DFT results

1. MgZnO2 (C2), -0.75% uniaxial strain along [010]: DFT-PBEsol cell volume per atom 11.8 Å^3/atom
2. orthorhombic FeCoF4 (No. 65), ε_[010] = -2.4%, uniaxial: DFT-PBE cell volume per atom 12.1 Å^3/atom
3. ZrTi7Si8 (Amm2): DFT-PBEsol cell volume per atom 14.7 Å^3/atom
4. rhombohedral Zn3InGaO6 (No. 160): SevenNet-l3i5 (machine-learned potential) cell volume per atom 12.3 Å^3/atom
5. tetragonal KLiSnN2 (No. 115), -1% (100) biaxial strain: DFT-PBEsol cell volume per atom 16.7 Å^3/atom
6. orthorhombic HfPtSi4 (No. 38), external pressure of 4 GPa: PW91 cell volume per atom 15.2 Å^3/atom
7. monoclinic Co2InSb (No. 12), -4.5% (100) biaxial strain: PET-OMAD-S (machine-learned potential) cell volume per atom 15.3 Å^3/atom
8. orthorhombic ZrTiGe2O8 (No. 71): MACE-MPA-0 (machine-learned potential) cell volume per atom 10.9 Å^3/atom
9. orthorhombic ZrMoP2 (No. 44): optB88-vdW cell volume per atom 16.7 Å^3/atom
10. trigonal ordered Sc0.5In0.5N (No. 156), -1% (0001) biaxial strain: DFT (r2SCAN) cell volume per atom 14.8 Å^3/atom
11. SiSb (Fm-3m): DFT-PBEsol cell volume per atom 21.8 Å^3/atom
12. WSSe (P-3m1), P-3m1 order with 15% unlike pairs: rev-vdW-DF2 cell volume per atom 19.3 Å^3/atom
13. WGeSi (Cm), +0.8% uniaxial strain along [001]: PET-OMat-S (machine-learned potential) cell volume per atom 14.6 Å^3/atom
14. orthorhombic ZnB2CGe (No. 31): PET-OMat-S (machine-learned potential) cell volume per atom 12.6 Å^3/atom
15. trigonal AlGa5P3As3 (No. 156), external pressure of 4.5 GPa: DFT-PBE cell volume per atom 21.0 Å^3/atom
16. tetragonal Pb4SeSTe2 (No. 123): DFT-PBEsol cell volume per atom 30.2 Å^3/atom
17. triclinic W12TaMo (No. 2): GFN1-xTB (tight binding) cell volume per atom 16.8 Å^3/atom
18. rhombohedral Cd2Zn3S4Te (No. 160): DFT-PBE cell volume per atom 24.2 Å^3/atom
19. tetragonal NaNbO2S (No. 123), external pressure of 10 GPa: SevenNet-0 (machine-learned potential) cell volume per atom 14.8 Å^3/atom
20. cubic Sc6InSnC2 (No. 225), ε_[110] = -2%, uniaxial: MACE-MPA-0 (machine-learned potential) cell volume per atom 18.3 Å^3/atom
21. cubic elemental iron (No. 225): EAM (force field) cell volume per atom 11.9 Å^3/atom [lab value: Fe (Im-3m): volume 11.84 Å³/atom (diffraction)]
22. ilmenite-type manganese metastannate: SevenNet-0 (machine-learned potential) cell volume per atom 12.6 Å^3/atom [lab value: volume 12.02 Å³/atom (diffraction)]
23. trigonal In2CrO6 (No. 162), ε_[0001] = -3%, uniaxial: MACE-MPA-0+D3(BJ) (machine-learned potential) cell volume per atom 11.8 Å^3/atom
24. zinc-blende InP (F-43m): PET-MAD-S 1.6 (machine-learned potential) cell volume per atom 25.7 Å^3/atom [lab value: volume 25.41 Å³/atom (diffraction)]